With r²SCAN, we obtain for monoclinic Sc6As5Te (C2/m) a shear modulus of elasticity of 60 GPa and an elastic modulus (E) of 146 GPa.
With r2SCAN+U, we obtain for triclinic MgZn15V16O48 (P1) a shear modulus of elasticity of 49 GPa and an elastic modulus (E) of 133 GPa.
With r²SCAN, we obtain for hexagonal BaGe3O4 (P-62c) a shear modulus of elasticity of 24 GPa and an elastic modulus (E) of 62 GPa.
With r2SCAN+U, we obtain for monoclinic Mn5V4O12 (C2/c) a shear modulus of elasticity of 52 GPa and an elastic modulus (E) of 141 GPa.
With r2SCAN+rVV10, we obtain for Cu8Mg16In7WSe32 (P1) a shear modulus of elasticity of 16 GPa and an elastic modulus (E) of 43 GPa.
With r²SCAN, we obtain for tetragonal Zr5Se4 (I4/m) a shear modulus of elasticity of 35 GPa and an elastic modulus (E) of 92 GPa.
With r²SCAN, we obtain for hexagonal Ta3NbS6 (P6_322) a shear modulus of elasticity of 77 GPa and an elastic modulus (E) of 187 GPa.
With r²SCAN, we obtain for rhombohedral RbPd2Te3 (R-3m) a shear modulus of elasticity of 11 GPa and an elastic modulus (E) of 29 GPa.
With r²SCAN, we obtain for Sc2Sb (P4/nmm) a shear modulus of elasticity of 47 GPa and an elastic modulus (E) of 117 GPa.
Calculations on rhombohedral HfTi3Ru4 (R-3m) with r²SCAN yield a shear modulus of elasticity of 112 GPa and an elastic modulus (E) of 288 GPa.
With r²SCAN, we obtain for cubic W3Re (Fm-3m) a shear modulus of elasticity of 168 GPa and an elastic modulus (E) of 432 GPa.
As measured, NiBe (Pm-3m) has a Young's modulus of 186 GPa. Calculations on CsCl-type nickel beryllide with r²SCAN yield a shear modulus of elasticity of 71 GPa and an elastic modulus (E) of 190 GPa.